First-principles data

DFT-r2SCAN predicts that Au replacing Ag (AuAg) in tetragonal AgCd2InSe4 (space group I-42m) (1 in every 4 substituted) has a unit-cell edge length a of 6.143 Å, a c of 12.05 Å, a mean dopant-site bond length (CN = 4) of 2.630 Å and a relative change in volume per atom of -0.176 %.
DFT-PBEsol gives a neutral Cs vacancy (VCs) in orthorhombic Cs2AuBi (space group Cmcm) (supercell of 32 atoms) (remark: doubtful) a net μ_spin per cell of 0.203 μB and a maximum spin magnetic moment on a single atom of 0.028 μB.
DFT-HSE06 predicts that Al replacing Hg (AlHg) in tetragonal AgHg2InTe4 (space group I-42m) (1 in every 8 substituted) (remark: doubtful) has an energy of substitution of 0.21 eV.
DFT-r2SCAN gives Ga replacing As (GaAs) in hexagonal Ca3AsP2 (space group P-62m) (1 in every 6 substituted) a unit-cell edge length a of 7.724 Å, a c of 5.821 Å, an average distance from the impurity site to its closest neighbour of 2.426 Å and a relative change in volume per atom of 0.631 %.
DFT-PBEsol gives Mg replacing Y (MgY) in tetragonal Y2BiO2 (space group I4/mmm) (1 in every 10 substituted) an average DOS within approximately ±0.4 eV of the Fermi level of 0.135 states/eV per atom.
DFT-PBEsol gives tetragonal Mg4HgSeTe4 (space group I-4) a hole effective mass m_h* harmonically averaged over directions of 0.398 m₀, a Voigt–Reuss–Hill shear modulus of 12.58 GPa, an E_VRH of 34.11 GPa, a second-order elastic constant C11 of 52.95 GPa, a second-order elastic constant C12 of 30.61 GPa and a second-order elastic constant C13 of 34.31 GPa.
MACE-MPA-0 (machine-learned potential) gives the (101) tetragonal V5Cr4Zn surface (space group P4/mmm) (11.4 Å thick film) a γ_surf of 2.86 J/m2.
vdW-DF-C09 gives the (100) tetragonal Ag2HgGeSe4 surface (space group I-42m) (14.7 Å thick film) an E_vac − E_CBM of 5.25 eV.
PET-OMat-S (machine-learned potential) predicts that the (100) monoclinic V3PtN surface (space group C2/m) (4.4 Å thick film) has a γ_surf of 2.45 J/m2.
MACE-MPA-0 (machine-learned potential) gives tetragonal ErIr2Si2 (space group I4/mmm) a mean atomic volume of 16.5 Å3/atom.
r2SCAN+SOC predicts that the (001) surface of Pt2Cu3 (space group P42/m) (7.6 Å film) has an average DOS within approximately ±0.2 eV of the Fermi level of 0.677 states/eV per atom.
DFT-PBEsol gives a neutral native O interstitial (O_i) in rhombohedral ZnBi2MnO6 (space group R3) (supercell of 30 atoms) a net μ_spin per cell of 9 μB and a maximum spin magnetic moment on a single atom of 2.452 μB.
DFT-r2SCAN predicts that Zr replacing Sr (ZrSr) (13-fold site) in tetragonal BaSr3Zn2 (space group P4mm) (1 in every 12 substituted) has a unit-cell edge length a of 3.936 Å, a c of 14.41 Å, a mean dopant-site bond length (CN = 13) of 3.682 Å and a relative change in volume per atom of -4.363 %.
DFT-PBEsol gives Pb replacing Mo (PbMo) in tetragonal Hf2MoPd (space group P4/mmm) (1 in every 8 substituted) an energy of substitution of 1.00 eV.
DFT-HSE06 gives the (010) orthorhombic CuGeNO surface (space group Pmc21) (20.2 Å thick film) a γ_surf of 1.42 J/m2.
rev-vdW-DF2 gives a 2D sheet of 2H-MoSSe (space group P63mc) (2 ML) (remark: doubtful) an electron effective mass m* of 0.54 m₀.
HSE03 predicts that monoclinic W3Al8 (space group C2/m) has a calculated electronic band gap of 0.00 eV.
MACE-MPA-0 (machine-learned potential) predicts that the (0001) rhombohedral Zr3NO surface (space group R-3) (10.4 Å thick film) has a γ_surf of 1.43 J/m2.
rMS-RPBEl predicts that rhombohedral barium metatitanate (space group R3m) has a calculated maximum gap around the Fermi energy of 2.619 eV and a calculated energy separation between the highest filled and lowest empty states of 2.619 eV. Experimentally, BaTiO3 (P4mm) has a band gap of 3.1 eV (powder, diffuse reflectance).
vdW-DF-cx predicts that the (100) D022 VPt3 surface (space group I4/mmm) (3.8 Å thick film) has an average DOS within approximately ±0.2 eV of the Fermi level of 1.159 states/eV per atom, a near-E_F spin polarization of 27.54 % and a maximum spin magnetic moment on a single atom of 0.730 μB.
DFT-HSE06 gives Al replacing Ga (AlGa) in monoclinic In2GaP3 (space group P21) (1 in every 4 substituted) a calculated maximum gap around the Fermi energy of 1.771 eV and a calculated energy separation between the highest filled and lowest empty states of 1.771 eV.
PBEsol+DMFT gives S replacing N (SN) (site 3 of 3) in hexagonal Nb2Mo3N5 (space group P-6m2) (1 in every 20 substituted) a largest persistent d-electron local moment in the paramagnet of 0.103 μB and a max. d-shell μ_inst of 1.717 μB.
DFT-PBEsol gives monoclinic RbTlIn2I4 (space group P2/m) (remark: doubtful) an electron effective mass m* of 0.30 m₀.
DFT (LDA) predicts that a neutral Sn interstitial in Sn6Ge9Si (space group Cm) (32-atom cell, from the pure elements) (remark: doubtful: it includes the strain energy of another functional's geometry) has a formation energy of 1.55 eV.
MS-PBEl gives In replacing Sn (InSn) (6-fold site) in rhombohedral Au6AgSn8 (space group R-3) (1 in every 16 substituted) an average DOS within approximately ±0.4 eV of the Fermi level of 0.391 states/eV per atom.
DFT (LDA) predicts that rhombohedral BaMgS2O8 (space group R-3) (remark: doubtful: it includes the strain energy of another functional's geometry) has a ΔH_f of -2.49 eV/atom.
DFT (LDA) gives a sheet of CaS2C2O6F6 (space group R-3) (2 layers) an E_vac − E_CBM of 1.09 eV.
DFT-r2SCAN predicts that Cd replacing Zn (CdZn) in orthorhombic Y5AgZn2 (space group Fmmm) (1 in every 8 substituted) has an average DOS within approximately ±0.4 eV of the Fermi level of 1.044 states/eV per atom.
DFT-r2SCAN predicts that Ge2Si3 (space group C2/c) has a mean atomic volume of 21.1 Å3/atom.
TPSS predicts that monoclinic Mg4Al7Ge (space group C2) (two solute atoms far from each other) has an average DOS within approximately ±0.4 eV of the Fermi level of 0.425 states/eV per atom.
DFT-r2SCAN predicts that the (11-20) surface of Nb4AuSiC2 (space group P-6m2) (6.3 Å film) has an average DOS within approximately ±0.2 eV of the Fermi level of 0.475 states/eV per atom.
DFT-r2SCAN predicts that MgScZr2 (space group Pmm2) has a unit-cell edge length a of 3.244 Å, a cell parameter along the b axis of 4.410 Å and a c of 6.543 Å.